| Formula | Space group | measured | Functional | Volume per atom [Å^3/atom] |
|---|---|---|---|---|
| TiNiB₃ | Cmcm | - | r2SCAN | 8 |
| RbSc₁₃Ti₆S₃₂ | P1̄ | - | r2SCAN+rVV10 | 22 |
| Cd3V2O8 | P4332 | - | r2SCAN+U | 13 |
| Ta₄Zn | P2₁/m | - | r2SCAN | 17 |
| RbBa16V7I48 | P-1 | - | r2SCAN+U+rVV10 | 40 |
| Mg₄ZrN₄ | P1̄ | - | r2SCAN | 13 |
| MgAl₂ZrN₄ | R3̄m | - | r2SCAN | 11 |
| KGe₂N₃ | Cmc2₁ | - | r2SCANh | 13 |
| NiTi₁₁O₂₄ | Pmmm | - | r2SCAN | 10 |
| NdCoGe | P4/nmm | volume = 19.38 Å³/atom (diffraction) | r2SCAN+rVV10 | 20 |
| KLiLa₄Ge₂Te₃ | P3m1 | - | r2SCAN | 34 |
| LiMg₇V₁₅AsO₃₂ | Cm | - | HSE06 | 11 |
| Cd₁₀P₂O₄S₉F₄ | I4̄ | - | r2SCAN+rVV10 | 21 |
| Ru₄Ta₃O₁₄ | P4₂/mnm | - | r2SCAN | 11 |
| Na₇O₂(PO₄) | P2₁3 | - | PBEsol | 13 |
| MgO₂ | Pa3̄ | - | r2SCAN | 9 |
| Ti₂NbAu₂B₄ | P3̄ | - | r2SCAN | 12 |
| Sc₁₁Hg₄B₂₀ | P6̄m2 | - | r2SCAN | 12 |
| Re₃TcC₂ | P6̄m2 | - | r2SCAN | 11 |
| Co₈Ge | C2/m | - | r2SCAN | 11 |
| MgZn₂Te₂Se | P3m1 | - | r2SCAN+rVV10 | 28 |
| HoPd2Pb | Fm-3m | - | r2SCAN | 20 |
| GaPaSe₄ | C2/m | - | r2SCAN | 31 |
| LaCdB5O10 | P21/c | - | r2SCAN | 10 |